Calculated properties

In the lab, ZnO (P63mc) at ambient pressure shows a volume of 11.90 Å³/atom (293 K, diffraction). GGA-PBEsol gives wurtzite ZnO (space group P63mc) (at 5 GPa) a cell volume per atom of 11.4 Å^3/atom. GGA-PBE gives monoclinic Al₂BN₄Y (space group Pm, monoclinic) (remark: doubtful) a hole effective mass (harmonic mean over directions) of 1.115 m0.